tetragonal HfTi₂O₆ in I4/mmm; DFT (LDA); formation energy: -3.53 eV per atom
cubic NaBeAs in F4̄3m; AM05 (remark: doubtful); shear modulus (Hill average): 50.00 GPa; Young's modulus (Hill average): 120.3 GPa; Poisson's ratio (Hill average): 0.204; longitudinal speed of sound in a polycrystal: 6.051 km/s; transverse speed of sound in a polycrystal: 3.692 km/s; elastic Debye temperature: 480.4 K
PtSe₂, sheet; DFT (PBE); lowest optical phonon at the zone centre (negative if imaginary): 170.0 cm⁻¹
hexagonal ordered InTe₀.₅Se₀.₅ in P6₃mc; r2SCAN+D3(BJ); elastic constant C13: 10.10 GPa; elastic constant C33: 30.51 GPa; elastic constant C44: 7.91 GPa; Poisson's ratio (Hill average): 0.264
Zr2CS MAX phase in P63/mmc, +1.2% biaxial strain in the (11-20) plane; DFT (r2SCAN); strain normal to the (11-20) plane: -0.715 %
tetragonal Ba₂ZrSi₂O₈ in P4bm, +1.5% biaxial strain in the (001) plane; DFT (PBE); mean electron effective mass: 0.50 electron masses
orthorhombic B₄N₃Sb in Imm2; PBE+D3; density of states within about 0.2 eV of the Fermi level: 0.293 states/eV per atom
orthorhombic ordered Hg₀.₅Zn₀.₅S₀.₅Se₀.₅ in Pmm2; DFT (PBE); lowest optical phonon at the zone centre (negative if imaginary): 34.78 cm⁻¹
Mg3FeF8 in Cmmm; PBEsol+U; mean electron effective mass: 0.52 electron masses
trigonal ordered Si₀.₅Ge₀.₅ in P3m1, +0.8% biaxial strain in the (0001) plane; PET-OMAD-S (machine-learned potential); energy relative to the unstrained cell: 1.482 meV/atom; mean in-plane stress, positive in tension: 1.375 GPa
monoclinic GaTaSe₄ in P2/m, -1.5% uniaxial strain along [001]; PBE+D3(BJ); lattice constant a: 5.882 Å; lattice constant b: 3.544 Å; lattice constant c: 6.409 Å; density: 7.045 g/cm³; mean distance to the nearest neighbour: 2.557 Å; shortest distance from Ta to its first shell of neighbours: 2.579 Å
trigonal Ga₅AlSb₆ in P3m1, at 6 GPa; r2SCAN+rVV10; calculated smallest direct gap: 0.884 eV
TaNiAl2 in I-4m2; DFT (PBE); volume: 14.8 Å³ per atom
cubic NiSe in F4̄3m; DFT (r2SCAN) (remark: without LO-TO splitting); highest zone-center phonon frequency: 262 cm⁻¹
triclinic ordered Hf₀.₅Ti₀.₅Br₂.₅Cl₁.₅ in P1; HSEsol; calculated smallest direct gap: 2.857 eV
tetragonal ordered Ge₀.₁Si₀.₉ in I4̄m2, +1.6% uniaxial strain along [100], other dimensions held; GFN1-xTB (tight binding); hole mass (harmonic mean over directions): 0.292 m_e; energy relative to the unstrained cell: 2.578 meV/atom; uniaxial stress, positive in tension: 2.277 GPa
monoclinic Zn₃In₂Si₃N₈ in Pm; DFT (PBEsol) (remark: doubtful); formation energy: -0.50 eV per atom
hexagonal NiTe, -2% uniaxial strain along [0001]; PET-OMat-S (machine-learned potential); volume: 18.3 Å³ per atom [experiment: unstrained NiTe (P63/mmc): volume 18.15 Å³/atom (diffraction)]
rhombohedral ordered CdS₀.₅Se₀.₅ in R3̄m; PBE+SOC (remark: doubtful); density of states within about 0.2 eV of the Fermi level: 0.112 states/eV per atom
PbSn in P4/mmm; PW91; density of states within about 0.2 eV of the Fermi level: 0.608 states/eV per atom; mean Fermi velocity: 11.81 10⁵ m/s
AlBNP in P-6m2, on the lattice of AlBNAs; PBE+D3(BJ); lowest optical phonon at the zone centre (negative if imaginary): 45.12 cm⁻¹
trigonal ordered Bi₂Se₀.₅S₀.₅ in P3m1; DFT (LDA) (remark: doubtful: it includes the strain energy of another functional's geometry); formation energy: -0.16 eV per atom
Ga-I, -3.6% biaxial strain in the (001) plane, other dimensions held; DFT (PBEsol); mean distance to the nearest neighbour: 2.424 Å; shortest distance from Ga to its first shell of neighbours: 2.424 Å; longest distance from Ga to its first shell of neighbours: 2.686 Å
orthorhombic ordered Mo₀.₇₅W₀.₂₅S₂ in Imm2, +1.5% uniaxial strain along [001]; PBE+D3(BJ); longest distance from S to its first shell of neighbours: 2.419 Å; mean transverse strain: -0.260 %